{"compound": "AlIrS3", "space_group": "Pna21", "method": "r2SCAN+rVV10", "cell volume per atom [Å³ per atom]": 16.1}
{"compound": "LiBaBr3", "space_group": "Pnma", "method": "HSEsol", "cell volume per atom [Å³ per atom]": 28.2}
{"compound": "rubidium tetrachloroferrate(III)", "space_group": "Cmcm, orthorhombic", "expt.": "RbFeCl4 (Pnma): volume 31.08 Å³/atom (293 K, diffraction)", "method": "r2SCAN+U+rVV10", "cell volume per atom [Å³ per atom]": 26.9}
{"compound": "calcium thorium titanium nitride (CaTh2Ti2N6)", "space_group": "I4/mmm, tetragonal", "method": "r²SCAN", "cell volume per atom [Å³ per atom]": 13.9}
{"compound": "tantalum vanadium oxide (TaV2O6)", "space_group": "P42/mnm, tetragonal", "method": "r2SCAN+rVV10", "cell volume per atom [Å³ per atom]": 10.5}
{"compound": "Ca-La-Mg-Al compound CaLa2MgAl2", "space_group": "P-3m1, trigonal", "method": "PBE", "cell volume per atom [Å³ per atom]": 28.3}
{"compound": "terbium indium telluride (TbIn4Te5)", "space_group": "R-3m, rhombohedral", "method": "r2SCAN+rVV10", "cell volume per atom [Å³ per atom]": 31.4}
{"compound": "lithium aluminum disulfide", "space_group": "I-42d, tetragonal", "method": "r²SCAN", "cell volume per atom [Å³ per atom]": 19.8}